Within GW (G0W0@HSE06), CaLaMgTaO6 (space group P2_1, monoclinic) (start: HSE06) is found to have a calculated band gap of 7.08 eV.
Ba2SnMo2N4 (space group P2_1, monoclinic) was studied in r²SCAN, where its calculated band gap equals 0.00 eV.
Within r²SCAN+U, Al2Ti3O5 (space group P-1) is found to have a calculated band gap of 0.28 eV.
MgIr2Zn5 (space group P4/mmm, tetragonal) was studied in HSE06, where its calculated band gap equals 0.00 eV.
ZrNbMn3Ga (space group P-3m1) was studied in r²SCAN, where its calculated band gap equals 0.00 eV.
Within r²SCAN+rVV10, Sn3O5 (space group P2/m, monoclinic) is found to have a calculated band gap of 0.66 eV.
iron monoboride (space group Cmcm, orthorhombic) was studied in r²SCAN, where its calculated band gap equals 0.00 eV. As measured, FeB (Pnma) has a band gap of 0 eV (a metal, no gap).
Within r²SCAN, LiBa3RuNb4O15 (space group P-1, triclinic) is found to have a calculated band gap of 0.89 eV.
Within HSE06, AuF2 (space group Immm) is found to have a calculated band gap of 2.68 eV.
Within r²SCAN+rVV10, Cu3AuTe2 (space group I4_132, cubic) is found to have a calculated band gap of 0.00 eV.
Na4CrOsW2O12 (space group P-1, triclinic) was studied in r²SCAN+U, where its calculated band gap equals 1.00 eV.
Zn2MoTc2N6 (space group P1, triclinic) was studied in HSE06, where its calculated band gap equals 0.67 eV.
BeTe2O3F4 (space group Pmn21) was studied in G0W0 with spin-orbit coupling, where its calculated band gap equals 6.42 eV.
LiMnNiGe (space group F-43m, cubic) was studied in r²SCAN, where its calculated band gap equals 0.00 eV.
Within HSE06, LiMnP (space group R-3m, rhombohedral) is found to have a calculated band gap of 1.79 eV.
VRh (space group Pm-3m) was studied in r²SCAN+rVV10, where its calculated band gap equals 0.00 eV.
MoSi (space group P2_13, cubic) was studied in r²SCAN, where its calculated band gap equals 0.00 eV.
lithium nickel dioxide (space group I4_1/a, tetragonal) was studied in r²SCAN+U, where its calculated band gap equals 0.64 eV. When LiNiO2 (R-3m) is measured, the band gap is 0.4 eV (powder).
Within HSE06, barium diiodide (space group P4_2/mnm, tetragonal) is found to have a calculated band gap of 4.85 eV.
Within r²SCAN, Ti4Fe3RuRh3Sn4 (space group P-43m, cubic) is found to have a calculated band gap of 0.00 eV.
Sc3Co3Ge2As (space group P-62m, hexagonal) was studied in PBEsol, where its calculated band gap equals 0.00 eV.
NiZnP2 (space group P-3m1, trigonal) was studied in r²SCAN, where its calculated band gap equals 0.00 eV.
Within HSE06, Al3BC3 (space group P6_3/mmc, hexagonal) is found to have a calculated band gap of 2.63 eV.
Within r²SCAN+rVV10, ScSnSbS5 (space group P2_1/m, monoclinic) is found to have a calculated band gap of 0.85 eV.